First-principles data

At the PET-MAD-S 1.6 (machine-learned potential) level, ordered Hf0.5Zr0.5Ge0.5Si0.5O4 (P-1) shows a mean atomic volume of 10.6 Å^3/atom.

According to r²SCAN, ordered Si0.25Ge0.75 (P3m1) (biaxially strained by +1.5% in the (0001) plane) has a mean atomic volume of 22.6 Å^3/atom.

At the PET-MAD-S 1.6 (machine-learned potential) level, ordered Hf0.5Ti0.5NbN2 (Pmm2) (biaxially strained by -0.75% in the (001) plane) shows a mean atomic volume of 10.7 Å^3/atom.

In experiments on ScCl3 (R-3), the volume is 26.11 Å³/atom (293 K, diffraction). According to PBEsol, ScCl3 (P63/m) has a mean atomic volume of 27.2 Å^3/atom.

Experiment gives Co2FeIn (Fm-3m) a volume of 11.67 Å³/atom (diffraction). At the PBEsol level, Heusler Co2FeIn shows a mean atomic volume of 12.8 Å^3/atom.

According to r²SCAN, MnZnSb2O7 (C2) (under uniaxial strain of -1.6% in the [010] direction) has a mean atomic volume of 14.1 Å^3/atom.

According to r2SCAN+rVV10, CsKAgSbCl6 (F-43m) has a mean atomic volume of 29.4 Å^3/atom.

At the PBEsol level, Fe2CoNi (P4mm) (under uniaxial strain of +3% in the [110] direction) shows a mean atomic volume of 11.1 Å^3/atom.